{"formula": "omega-phase Ti", "xc": "HSEsol", "D(E) averaged from about 0.2 eV below to about 0.2 eV above EF [states/eV per atom]": 0.446, "mean Fermi velocity ⟨vF⟩ [10⁵ m/s]": 2.230}
{"formula": "MoPt3", "sg": "P4/mmm", "xc": "HSE", "remark": "doubtful: it includes the strain energy of another functional's geometry", "formation enthalpy [eV/atom]": -0.30}
{"formula": "BaCu2Si2N", "sg": "I4/mmm", "xc": "MACE-MPA-0 (machine-learned potential)", "formation enthalpy [eV/atom]": -0.53}
{"formula": "Sc2InYN4", "sg": "C2/m", "xc": "r²SCAN", "formation enthalpy [eV/atom]": -1.56}
{"formula": "ScPtPdIn", "sg": "F-43m", "xc": "HSE", "frequency of the lowest Γ-point optical mode (negative values denote imaginary frequencies) [cm-1]": 79.03}
{"formula": "Sn3Si2Ge", "sg": "Imm2", "case": "-0.5% biaxial strain in the (001) plane", "xc": "GGA-PBEsol", "volume [Å3/atom]": 27.1}
{"formula": "Ca4PdZn", "sg": "P4/mmm", "xc": "r²SCAN", "out-of-plane (c-axis) ρλ product [10⁻¹⁶ Ω m²]": 16.92}
{"formula": "W2Ti2CuAl3", "sg": "P4mm", "xc": "GGA-PBEsol", "C33 [GPa]": 237.9, "C44 [GPa]": 66.77, "ν_VRH": 0.353}
{"formula": "HfZrPt2Se4Te4", "sg": "Cm", "xc": "SCAN+rVV10", "volume [Å3/atom]": 25.7}
{"formula": "GaAlP2", "sg": "Pmm2", "xc": "GGA-PBEsol", "remark": "without LO-TO splitting", "ω_max(Γ) [cm-1]": 448}
{"formula": "Ba2ZnO2Br2", "sg": "C2/m", "xc": "MS-PBEl", "formation enthalpy [eV/atom]": -2.19}
{"formula": "In3AlPSb3", "sg": "Amm2", "case": "on the lattice of In3AlAsSb3", "xc": "HSE", "frequency of the lowest Γ-point optical mode (negative values denote imaginary frequencies) [cm-1]": 40.65}
{"formula": "CuAlSO", "sg": "P2/m", "xc": "r²SCAN", "volume [Å3/atom]": 13.1}
{"formula": "TiAu4", "sg": "I4/m", "case": "-0.75% uniaxial strain along [100]", "xc": "GGA-PBEsol", "volume [Å3/atom]": 16.5}
{"formula": "Sn4SSe2Te", "sg": "R3m", "xc": "optB88-vdW", "remark": "doubtful: it includes the strain energy of another functional's geometry", "formation enthalpy [eV/atom]": -0.44}
{"formula": "BaTiV2O8", "sg": "P-3m1", "xc": "r2SCAN+rVV10", "remark": "doubtful", "hole eff. mass (directional harmonic avg.) [m0]": 2.146}
{"formula": "KYRuH6", "sg": "F-43m", "xc": "DFT-LDA", "formation enthalpy [eV/atom]": -0.56}
{"formula": "HgTe", "sg": "P4_2/mnm", "case": "+0.5% biaxial strain in the (001) plane", "xc": "DFT-LDA", "strain energy per atom [meV atom⁻¹]": 0.207, "mean in-plane normal stress in the tension-positive convention [GPa]": 0.205}
{"formula": "AlZn3GaSe6", "sg": "R3m", "xc": "rVV10", "frequency of the lowest Γ-point optical mode (negative values denote imaginary frequencies) [cm-1]": 24.59}
{"formula": "YBiV2O8", "sg": "I-4m2", "xc": "r2SCAN+D3(BJ)-ATM", "volume [Å3/atom]": 13.7}
{"formula": "Ti2WPd3Ge3", "sg": "Amm2", "xc": "HSE03", "volume [Å3/atom]": 15.3}
{"formula": "TaNbPt", "sg": "Fmmm", "xc": "HSE", "calculated bandgap energy [eV]": 0.00}
{"formula": "IrRuCuAl", "sg": "F-43m", "xc": "N12", "remark": "without LO-TO splitting", "ω_max(Γ) [cm-1]": 309}
{"formula": "chalcopyrite CuInSe2", "sg": "I-42d", "case": "+1.6% uniaxial strain along [110], other dimensions held", "xc": "HSE", "calculated bandgap energy [eV]": 0.72, "experiment": "unstrained CuInSe2 (chalcopyrite, I-42d): band gap 1.04 eV (single crystal, 300 K, spectroscopic ellipsometry)"}